- Mn-Rh-Al compound MnRh<sub>2</sub>Al<sub>3</sub> (P4/mmm): PET-OMat-S (machine-learned potential) mean atomic volume 13.3 Å³ per atom
- NbSi<sub>5</sub>C<sub>6</sub> (P3m1): GFN1-xTB (tight binding) mean atomic volume 11.7 Å³ per atom
- Zn<sub>2</sub>Hg<sub>4</sub>Se<sub>5</sub>Te (P3m1), +3% biaxial strain in the (10-10) plane: SOGGA mean atomic volume 28.0 Å³ per atom
- Cu2ZrTe3 (C2/m), at 6 GPa: HSEsol mean atomic volume 22.1 Å³ per atom
- Ag-Sn compound AgSn<sub>5</sub> (Cmmm): BEEF-vdW (remark: doubtful: it relaxed to a cell whose proportions differ from the given one's by over 8%) mean atomic volume 27.1 Å³ per atom
- 3R-niobium diselenide: vdW-DF3-opt2 mean atomic volume 21.7 Å³ per atom [lab value: volume 21.62 Å³/atom (diffraction)]
- titanium palladium germanide TiPdGe (Pnma): r2SCAN meta-GGA mean atomic volume 15.5 Å³ per atom [lab value: TiPdGe (P-62m): volume 15.52 Å³/atom (293 K, diffraction)]
- Al<sub>3</sub>InNP<sub>3</sub> (Cm): PBE0 mean atomic volume 18.8 Å³ per atom
- Nb-Co-Al compound Nb<sub>3</sub>Co<sub>2</sub>Al<sub>3</sub> (P-62m): r2SCAN meta-GGA mean atomic volume 15.4 Å³ per atom
- RbNa<sub>2</sub>OCl (P4/mbm): HSE06 hybrid DFT mean atomic volume 23.3 Å³ per atom
- lanthanum copper arsenide LaCuAs (P6<sub>3</sub>/mmc): r2SCAN meta-GGA mean atomic volume 21.5 Å³ per atom
- B1 scandium monoselenide, +1% biaxial strain in the (001) plane: r2SCAN meta-GGA mean atomic volume 20.7 Å³ per atom [lab value: unstrained ScSe (Fm-3m): volume 20.09 Å³/atom (diffraction)]
- GeSi<sub>10</sub>C (P3m1), -0.75% biaxial strain in the (11-20) plane: GFN1-xTB (tight binding) mean atomic volume 20.2 Å³ per atom
- Ti-Mo compound Ti<sub>3</sub>Mo<sub>4</sub> (R-3m): r2SCAN meta-GGA mean atomic volume 15.8 Å³ per atom
- CuGeAsSe (R3m): PET-MAD-S 1.6 (machine-learned potential) mean atomic volume 21.9 Å³ per atom
- Ta-Ir-Al compound Ta<sub>2</sub>IrAl<sub>3</sub> (P6<sub>3</sub>/mmc): DFT (PBEsol) mean atomic volume 15.1 Å³ per atom